At the r²SCAN+D3(BJ) level, orthorhombic CuC2N3 (space group Cmcm) (-2% (001) biaxial strain) shows a volume of 12.4 Å³ per atom.
According to PET-MAD-S 1.6+D3(BJ) (machine-learned potential), tetragonal Ag2CdPbS4 (space group I-42m) has a heat of formation of -0.36 eV atom⁻¹.
According to PBEsol+DMFT, tetragonal LaTi2InC (space group P4/mmm) has a largest screened d-shell local moment in the paramagnetic phase of 0.394 Bohr magnetons, a maximum short-time (τ = 0) d-shell moment of 1.625 Bohr magnetons and a quasi-particle mass in units of the bare band mass of 1.458.
At the r2SCAN level, tetragonal Ga2Te5 (space group I4/m) (+1.5% [100] uniaxial strain) (remark: without LO-TO splitting) shows a highest phonon wavenumber at q = 0 (without LO–TO splitting) of 233 cm^-1.
According to PBEsol, hexagonal YTlSe2 (space group P6_3/mmc) has a C13 of 30.13 GPa, a C33 of 81.26 GPa, a C44 of 26.01 GPa, a Poisson's ratio from the Hill-averaged bulk and shear moduli of 0.270, a polycrystalline longitudinal sound velocity of 3.378 km s⁻¹ and a speed of sound (shear waves, polycrystal) of 1.896 km s⁻¹.
According to HSE06, trigonal In4Ga2P3As3 (space group P3m1) (at 4 gigapascals) has a volume of 23.9 Å³ per atom.
According to PBEsol, tetragonal MgZnO2 (space group P4/mmm) (at 10 gigapascals) has a calculated bandgap of 1.85 eV. As measured, MgZnO2 (alloy, P63mc) has a band gap of 4.5 eV (film).
At the PBEsol level, VSeCl (space group C2/m) shows a magnetic moment per atom of 0.13 μB/atom.